With HSE12, we obtain for NaLaVO4 [P4/nmm] (-2.25% uniaxial strain along [001], other dimensions held) (remark: not the ground state) a calculated band-gap energy of 3.25 eV.

With DFT-HSE06, we obtain for KNa2TlBrCl3 [Pm] (+1.5% biaxial strain in the (001) plane) a calculated smallest direct gap of 4.737 eV, a ΔE vs. the undeformed cell of 1.148 meV per atom and an avg. in-plane stress (+ = tension) of 0.418 GPa.

With r²SCAN+rVV10, we obtain for Pb3SnO6 [R-3] (+2% uniaxial strain along [11-20]) a ΔE vs. the undeformed cell of 2.393 meV per atom and a uniaxial tensile stress (negative in compression) of 2.772 GPa.

With MACE-MPA-0 (machine-learned potential), we obtain for PbHg4Se2Te3 [R3m] an E_f of -0.19 eV per atom.

With MS2, we obtain for Ba2PdSe [R-3m] (remark: doubtful: it includes the strain energy of another functional's geometry) an E_f of -1.17 eV per atom.

Calculations on Mg2ZrLi [P4/mmm] with mBEEF yield a D(E) averaged from about 0.2 eV below to about 0.2 eV above EF of 0.813 states/eV per atom and an average band velocity magnitude at EF of 4.136 10⁵ m/s.

With DFT-r2SCAN, we obtain for MgRhN [P42/mmc] a cell volume per atom of 13.3 Å³/atom.

Calculations on In3AlPAs3 [Cm] with DFT-HSE06 yield a calculated smallest direct gap of 1.040 eV.

Calculations on RbLaSTe [R3m] with WC yield an E_f of -1.75 eV per atom.

Calculations on NiAlP [F-43m] with RPA@r²SCAN yield an E_f of -0.49 eV per atom.

Calculations on hafnium zirconate [I-4m2] with DFT-r2SCAN (remark: without LO-TO splitting) yield a top zone-centre optical mode of 645 1/cm.

Calculations on CaCuSi2 [P63/mmc] with AM05 yield a cell volume per atom of 17.9 Å³/atom.

Calculations on Cu2ZnSnS3Se [P1] (+1% uniaxial strain along [010]) with DFT-PBEsol (remark: doubtful: the gap is so narrow that the bands may be crossed or inverted) yield a calculated band-gap energy of 0.05 eV.

Calculations on LaAgCdSb2 [P3m1] (+1.5% shear strain between [11-20] and [1-100]) with rev-vdW-DF2 yield a ΔE vs. the undeformed cell of 0.552 meV per atom and a shearing stress (τ) of 0.419 GPa.

With DFT-r2SCAN, we obtain for Rb2CdF2I2 [I4/mmm] (remark: without LO-TO splitting) a top zone-centre optical mode of 197 1/cm.

With DFT-r2SCAN, we obtain for H2HgF4 [C2/m] (remark: doubtful) a hole effective mass (harmonic mean over directions) of 3.743 mₑ.

Calculations on V3CrRu4 [Im-3m] with DFT-PBEsol yield a D(E) averaged from about 0.4 eV below to about 0.4 eV above EF of 1.293 states/eV per atom, a spin polarization near EF of 27.37 %, a G_VRH of 102.0 GPa, a Hill-averaged Young's modulus of 271.4 GPa, an ω_max(Γ) of the simulation cell of 270.0 1/cm and a largest local magnetic moment (spin contribution) of 2.360 Bohr magnetons.

Calculations on Ru2AlSi [Fm-3m] with DFT (LDA) yield an E_f of -0.72 eV per atom.

With HSE12s, we obtain for ruthenium monoaluminide [P4/mmm] a calculated band-gap energy of 0.00 eV. Experimentally, RuAl (Pm-3m) has a band gap of 0 eV (metallic, no gap).

With EAM (force field), we obtain for WPdNi4 [F-43m] a G_VRH of 74.25 GPa, a Hill-averaged Young's modulus of 197.7 GPa, an elastic stiffness constant C11 of 278.3 GPa, an elastic stiffness constant C12 of 153.3 GPa, an elastic stiffness constant C44 of 83.31 GPa and a Poisson's ratio (Hill) of 0.331.

Calculations on Ti3CrN4 [Pm-3m] with PBEsol+SOC yield a magnetic moment of 0.30 μB/atom.

With MS2, we obtain for TaNb2Si2 [P4/mbm] a D(E) averaged from about 0.4 eV below to about 0.4 eV above EF of 0.524 states/eV per atom.

Calculations on Ag3AsSe4 [P-43m] with BLYP yield a cell volume per atom of 29.0 Å³/atom.

With DFT-PBEsol, we obtain for In2Al2NSb3 [P3m1] an elastic stiffness constant C33 of 111.6 GPa, an elastic stiffness constant C44 of 19.21 GPa, a Poisson's ratio (Hill) of 0.332, an empirical Vickers hardness estimate of 3.128 GPa, a vL (polycrystal) of 4.005 km/s and a vt (polycrystal) of 2.006 km/s.